Compound	Symmetry	System	Method	Remark	Result	measured
La5Ge3	P63/mcm	(10-10) surface	r2SCAN	-	surface energy 0.90 J/m²	-
BaBiSn2	No. 166	(0001) face	r2SCAN+rVV10	-	work function 3.52 eV	-
Pt2ScZn	No. 225	-	r2SCAN	-	density 13.11 g/cm³; cohesive energy 5.20 eV/atom; states at Fermi level 0.455 per eV per atom	-
Yb2Pa2O7	Fd-3m	-	r2SCAN	the magnetic order is undecided	net magnetic moment 0.18 μB per atom	-
wadsleyite (dimagnesium silicate)	No. 74	-	HSE06	-	calculated least direct gap 6.66 eV	Mg2SiO4 (forsterite, Pnma): band gap 8.7 eV (300 K, normal-incidence specular reflectance)
K2NiF4-type distrontium stannate	No. 139	-	HSE06	-	calculated band gap 4.51 eV	Sr2SnO4 (Cmce): optical gap 4.6 eV (roughly, at an unstated temperature, by optical absorption)
K2TcO3F3	P3m1	-	r2SCAN+rVV10	-	density 3.65 g/cm³; energy above competing phases -54 meV/atom	-
MoP4Si2	No. 160	-	HSE06	-	calculated least direct gap 0.95 eV; calculated band gap with spin-orbit coupling 0.83 eV	-